Calculated properties

DFT-PBE run on ordered IrGe0.5Si0.5 (space group Fm-3m, no. 225) (remark: doubtful) finished: magnetization M = 0.0 μB per atom
DFT-PBE run on Ru2Ge3 (space group I4/mmm) finished: calculated band-gap energy = 0.0 eV; vs measured: Ru2Ge3 (tetragonal high-temperature phase, P-4c2): band gap 0.34 eV (high-temperature phase, gap derived from resistivity, resistivity vs temperature)
DFT-PBE run on rock-salt lithium hydride finished: Voigt–Reuss–Hill shear modulus = 42.54 GPa, VRH Young's modulus = 91.73 GPa, stiffness matrix element C11 = 82.86 GPa, stiffness matrix element C12 = 12.93 GPa, stiffness matrix element C44 = 48.50 GPa, Voigt-Reuss-Hill Poisson ratio ν_VRH = 0.078; vs measured: shear modulus 35 GPa (polycrystal, 298 K, 7Li isotope, ultrasound), Young's modulus 77.6 GPa (powder, ultrasonic pulse-echo), C11 67.5 GPa (NaCl type, single crystal, 298 K, 7Li isotope, ultrasonic), C12 14.93 GPa (single crystal, 298 K, 7Li isotope, adiabatic), C44 46.37 GPa (single crystal, 298 K, 7Li isotope, adiabatic), Poisson's ratio 0.089 (powder, ultrasonic pulse-echo)
DFT-PBEsol run on B2 HfRu (space group Pm-3m, no. 221), at the lattice parameters of LuRu finished: average nearest-neighbour interatomic distance = 2.849 Å, average Hf-site bond length (8 nearest neighbors) = 2.849 Å
PET-OMAD-S (machine-learned potential) run on AuAg (space group P4/mmm, no. 123) finished: average volume per atom = 17 A^3/atom
rSCAN run on MgAg2In (space group Fm-3m) finished: density of states N(E) averaged over approximately E_F ± 0.2 eV = 0.202 states/eV per atom, Fermi velocity averaged over the Fermi surface = 14.37 10⁵ m/s
DFT-PBEsol run on NbGa3 (space group I4/mmm), -0.75% biaxial strain in the (001) plane finished: basal-plane ρ_e-ph at 300 K = 22.87 μΩ cm, ρ_ph(300 K) along c = 20.79 μΩ cm, electron-phonon coupling strength λ = 0.111, mean free path l_e of conduction electrons at 300 K = 26.56 nm
DFT-r2SCAN run on SrMoS4 (space group I41/a, no. 88) finished: ρ = 3.283 g/cm3, average nearest-neighbour interatomic distance = 2.342 Å, unit cell dimension a = 6.353 Å, cell length c = 15.63 Å, average distance from the S site to the atoms in its nearest-neighbour shell = 2.191 Å
PBEsol+D3 run on trilithium antimonide (space group Fm-3m, no. 225), under uniaxial strain of +1.6% in the [110] direction, other dimensions fixed finished: hole effective mass m_h* harmonically averaged over directions = 0.268 mₑ, strain energy = 1.256 meV per atom, uniaxial tensile stress (negative in compression) = 1.489 GPa
DFT-PBEsol run on ordered Ga0.5Al0.5P (space group P-4m2, no. 115), -2% (001) biaxial strain (remark: doubtful) finished: average of the two in-plane principal stresses (tension taken as positive) = -2.984 GPa
DFT-PBEsol run on MgZn2O3 (space group I4/mmm), -1.5% uniaxial strain along [001] (remark: doubtful) finished: mean transverse strain ε_trans = 0.538 %
DFT-PBEsol run on Ca3PbTe4 (space group Pm-3m, no. 221) (remark: doubtful) finished: relative permittivity ε_r (electronic contribution, averaged over directions) = 9.826, mean long-wavelength refractive index = 3.135
DFT-PBEsol run on Al3NP2 (space group P3m1, no. 156) finished: average volume per atom = 17 A^3/atom
PBE+D3 run on rock-salt carborundum finished: density of states N(E) averaged over approximately E_F ± 0.2 eV = 0.144 states/eV per atom
PET-OMat-S (machine-learned potential) run on ordered Sc0.5In0.5N (space group P-4m2, no. 115) finished: stiffness matrix element C44 = 57.18 GPa, Voigt-Reuss-Hill Poisson ratio ν_VRH = 0.338, longitudinal wave speed c_L in a polycrystal = 6.062 km s⁻¹, transverse elastic wave velocity in the polycrystal = 3.000 km s⁻¹, Θ_D (elastic) = 403.1 K
r2SCAN+SOC run on MoPdSi2 (space group P4/mmm, no. 123) finished: bulk modulus B_0 = 188 GPa